Calculated properties

vdW-DF-cx run on spinel ZnCr2Se4 finished: ΔE_f = -0.55 eV per atom
HSE06, corrected for spin-orbit coupling run on orthorhombic SbSeI (Pnma) finished: ΔE_f = -0.33 eV per atom [experiment: formation enthalpy = -22.3 kcal/mol (vapour pressure measurement)]
PBEsol run on Tl3TaS4 (I-43m) finished: ΔE_f = -0.63 eV per atom
PBE+D3 run on hexagonal ReB2 (P63/mmc) finished: ΔE_f = -0.46 eV per atom
r2SCAN+rVV10, corrected for spin-orbit coupling run on SbSBr (Pnma) finished: ΔE_f = -0.51 eV per atom
optB88-vdW run on B33 ZrNi finished: ΔE_f = -0.52 eV per atom [experiment: formation enthalpy = -97.1 kJ/mol (powder, calorimetry)]
BLYP run on inverse spinel MgFe2O4 (Imma) finished: ΔE_f = -1.86 eV per atom [experiment: MgFe2O4 (alloy, Fd-3m): formation enthalpy = -1441 kJ/mol (298.15 K, assessed experimental thermochemistry)]
PBEsol run on trigonal Pt2Al3 (P-3m1) finished: ΔE_f = -1.00 eV per atom [experiment: formation enthalpy = -475 kJ/mol (quoted from the de Boer and Pretorius compilations)]
PBE+D3 run on BeAl2O4 (Pnma) finished: ΔE_f = -3.00 eV per atom [experiment: formation enthalpy = -549.8 kcal/mol (chrysoberyl)]
HSE06 run on Cs2SnI6 (Fm-3m) finished: ΔE_f = -1.02 eV per atom
vdW-DF2 run on orthorhombic Na3VB6O13 (P2_12_12_1) finished: ΔE_f = -2.59 eV per atom
MS2 run on cementite (Fe3C) finished: ΔE_f = 0.15 eV per atom [experiment: formation enthalpy = 21 kJ/mol (cementite)]